Within mBJ, SnSi3 (Fmm2) is found to have a calculated energy gap of 0.67 eV.

AlIn7As8 (P-42m) was studied in SCAN (remark: doubtful: it includes the strain energy of another functional's geometry), where its formation energy from the elements equals -0.36 eV/atom.

Within DFT-PBEsol, HfZn2SiO6 (R3) is found to have an average electron effective mass of 0.36 m_e.

rhombohedral SnCdO3 was studied in DFT-PBEsol, where its theoretical density equals 7.173 g/cm³, its mean nearest-neighbour distance equals 2.088 angstrom, its a equals 5.475 angstrom, its c lattice constant equals 14.94 angstrom and its smallest separation between any tin atom and another atom equals 2.055 angstrom. In experiments on SnCdO3 (R-3), a = 5.453, c = 14.96 Å. In experiments on SnCdO3 (perovskite type, Pnma), the density is 7.615 g/cm³ (X-ray cell volume).

Within DFT-PBE, rutile SnO2 (P42/mnm) is found to have a C33 of 374.7 GPa, a C44 of 84.37 GPa, a VRH Poisson's ratio of 0.289, a longitudinal acoustic velocity (polycrystalline average) of 6.546 km/s, a speed of sound (shear waves, polycrystal) of 3.564 km/s and a Θ_D (elastic) of 508.5 K. Experimentally, it has a C33 of 449.6 GPa (single crystal), a C44 of 103 GPa (single crystal, ultrasonic pulse superposition), a Poisson's ratio of 0.29 (single crystal, Voigt-Reuss-Hill average of ultrasonic elastic constants), a longitudinal speed of sound of 7.05 km/s, a transverse speed of sound of 3.809 km/s (single crystal, Voigt-Reuss-Hill average of ultrasonic elastic constants) and a Debye temperature of 563 K (rutile).

Within CHGNet 0.3.0 (machine-learned potential), CrTiCN (Cm) (at 3 GPa) is found to have a volume of 9.1 Å3/atom.

SnSi3Ge4 (P-43m) (-2% biaxial strain in the (001) plane) was studied in DFT-PBE, where its strain energy equals 7.735 meV per atom and its ⟨σ_∥⟩ (tension positive) equals -2.661 GPa.

ZrTi2PbO6 (P4/mmm) was studied in MACE-MPA-0 (machine-learned potential) (remark: without LO-TO splitting), where its highest phonon wavenumber at q = 0 (without LO–TO splitting) equals 760 cm⁻¹.